[HSE06] MnV₃O₈ (C2, No. 5): max abs(m) in Mn atomic spheres = 3.99 Bohr magnetons, max abs(m) in V atomic spheres = 0.67 Bohr magnetons
[HSE06] RbW3Cl9 (P-3): max abs(m) in W atomic spheres = 1.06 Bohr magnetons
[HSE06] NaMnAsO₄ (Pnma, No. 62): max abs(m) in Mn atomic spheres = 4.24 Bohr magnetons
[HSE06] Tl₂HgMnBr₆ (P1̄, No. 2): max abs(m) in Mn atomic spheres = 4.50 Bohr magnetons
[HSE06] FeTi₄(PO₄)₆ (P1̄, No. 2): max abs(m) in Fe atomic spheres = 3.57 Bohr magnetons
[HSE06] PbVI₄ (C2/m, No. 12): max abs(m) in V atomic spheres = 2.72 Bohr magnetons
[HSE06] K₂Fe(PO₄)₂ (P3̄, No. 147): max abs(m) in Fe atomic spheres = 3.89 Bohr magnetons, max abs(m) in O atomic spheres = 0.11 Bohr magnetons
[HSE06] MnNb(PO₄)₂ (P2₁/m, No. 11): max abs(m) in Mn atomic spheres = 4.14 Bohr magnetons, max abs(m) in Nb atomic spheres = 0.50 Bohr magnetons
[HSE06] TbCrO₄ (terbium chromate(V)) (I4₁22, No. 98) (remark: 4f moments left out): max abs(m) in Cr atomic spheres = 0.79 Bohr magnetons; vs lab value: TbCrO4 (I41/a): ordered moment 1.089 μB (for Cr, 2 K, neutron powder diffraction)
[HSE06] Gd₂FeSbO₇ (Imma, No. 74): max abs(m) in Gd atomic spheres = 6.86 Bohr magnetons, max abs(m) in Fe atomic spheres = 4.07 Bohr magnetons
[HSE06] Na₂Ce₂Cl₇ (Imm2, No. 44): max abs(m) in Ce atomic spheres = 1.16 Bohr magnetons
[HSE06] Ti₂ICl₅ (Amm2, No. 38): max abs(m) in Ti atomic spheres = 0.73 Bohr magnetons
[HSE06] BaCa₂CuF₈ (P1̄, No. 2): max abs(m) in Cu atomic spheres = 0.81 Bohr magnetons
[HSE06] CaCuF₄ (I4₁/a, No. 88): max abs(m) in Cu atomic spheres = 0.82 Bohr magnetons
[HSE06] SrLa₃Mn₃CrO₁₂ (R3, No. 146): max abs(m) in Mn atomic spheres = 3.77 Bohr magnetons, max abs(m) in Cr atomic spheres = 2.38 Bohr magnetons
[HSE06] Cu₂C₂N₃H₂Br₂ (C2/c, No. 15): max abs(m) in Cu atomic spheres = 0.64 Bohr magnetons